Formula	Space group	System	measured	Functional	Remark	Result
C12H14N2O2S4	P2_1/c	-	-	TM	-	theoretical smallest direct gap 1.554 eV
Na2ZnSnTe4	I-4	-	-	HSE06	-	theoretical smallest direct gap 2.032 eV; hole mass (harmonic mean over directions) 0.451 m_e
InAlSe3	Cmc21	-1.5% biaxial strain in the (010) plane	-	HSE06+D3	-	theoretical smallest direct gap 2.248 eV; energy relative to the unstrained cell 4.470 meV/atom; mean in-plane stress, positive in tension -1.805 GPa
Ba4AsTe2I	I4/mmm	cell parameters taken from Ba4SbTe2I	-	PBEsol	-	theoretical smallest direct gap 0.783 eV
selenious anhydride (SeO2)	Pmc2_1	-	-	LDA	-	theoretical smallest direct gap 3.868 eV
ordered Mg0.5Hg0.5Te	Pmn2_1	+1.5% strain along [010], no Poisson relaxation	-	HSE06	-	theoretical smallest direct gap 1.253 eV; hole mass (harmonic mean over directions) 0.439 m_e; energy relative to the unstrained cell 1.429 meV/atom; uniaxial stress, positive in tension 0.882 GPa
AuAlSe2	R-3m	-	-	rev-vdW-DF2	-	theoretical smallest direct gap 1.295 eV
KBaAs	P-62m	-	-	PBEsol	-	theoretical smallest direct gap 0.490 eV
BiInTe3	R3m	-	-	HSE06+D3	-	theoretical smallest direct gap 1.251 eV
C10H6Te2	P-1	-	-	DSH	-	theoretical smallest direct gap 3.781 eV
C6H28N6S6Pb2	P-1	-	-	HSE06	-	theoretical smallest direct gap 2.833 eV
Sc2Ti2O7	Fd-3m	-	-	r2SCAN0	-	theoretical smallest direct gap 5.018 eV
ordered Mg0.25Cd0.75HfN2	C2	-	-	HSE06	-	theoretical smallest direct gap 3.042 eV
W3MoSe4Te4	Cm	+2% uniaxial strain along [100], other dimensions held	-	optB88-vdW	-	theoretical smallest direct gap 1.081 eV
LiAgCrO4	I-4	-	-	WC	-	theoretical smallest direct gap 1.886 eV
Sb2SSe2	P-3m1	on the lattice of In2SSe2	Sb2SSe2 (alloy, Pnma): band gap = 1.25 eV (nanostructure, optical absorption)	HSE12	-	theoretical smallest direct gap 0.248 eV
ordered Sn0.125Ge0.125Si0.75	I-4	-	-	HSE06	-	theoretical smallest direct gap 1.134 eV; hole mass (harmonic mean over directions) 0.203 m_e
Pb3SnS4	Cmmm	-	-	PBE0	-	theoretical smallest direct gap 1.089 eV
Ta4Rh5P5	I-4	external pressure of 4 GPa	-	HSE06	-	theoretical smallest direct gap 1.880 eV; hole mass (harmonic mean over directions) 0.860 m_e
YScN2	C2/m	-	-	HSE06	-	theoretical smallest direct gap 1.672 eV
InGaMgO4	R3m	-	-	HSE03	-	theoretical smallest direct gap 3.619 eV
ordered Cd0.75Hg0.25S0.5Se0.5	R3m	-0.8% biaxial strain parallel to (11-20)	-	PBEsol	doubtful: the gap is so narrow that the bands may be crossed or inverted	theoretical smallest direct gap 0.142 eV
BaPb2Ta2O8	R3m	-	-	HSEsol	-	theoretical smallest direct gap 4.992 eV
Al2Se3S2	Cm	-	-	r2SCAN0	-	theoretical smallest direct gap 3.858 eV
ordered LaAl0.5In0.5O3	R-3	cell parameters taken from La2ScAlO6	-	HSE12s	-	theoretical smallest direct gap 6.644 eV; median energy of the optical transitions 10.76 eV
GaAl4B3As8	Cm	-	-	r2SCAN	-	theoretical smallest direct gap 0.778 eV
RbMgSb	P4/nmm	-	-	HSE06	-	theoretical smallest direct gap 1.693 eV; shear modulus (Hill average) 14.24 GPa; Young's modulus (Hill average) 35.05 GPa; elastic constant C11 52.81 GPa; elastic constant C12 7.81 GPa; elastic constant C13 12.47 GPa
BaPbZr2O6	Pmm2	-	-	r2SCAN	-	theoretical smallest direct gap 4.058 eV
C4Se6	P2_1/c	-	-	LDA	-	theoretical smallest direct gap 1.065 eV
CaWS4	I4_1/a	-	-	GW (G0W0@r2SCAN)	-	theoretical smallest direct gap 2.166 eV; median energy of the optical transitions 5.400 eV
Nb2Rh2GaBi	I-42d	-	-	HSE12s	-	theoretical smallest direct gap 1.069 eV; hole mass (harmonic mean over directions) 0.567 m_e; shear modulus (Hill average) 70.09 GPa; Young's modulus (Hill average) 185.4 GPa; elastic constant C11 257.4 GPa; elastic constant C12 135.0 GPa
ordered Cs1.5Na1.5Sb	P3m1	-	-	PBEsol+D3(BJ)	doubtful: the gap is so narrow that the bands may be crossed or inverted	theoretical smallest direct gap 0.137 eV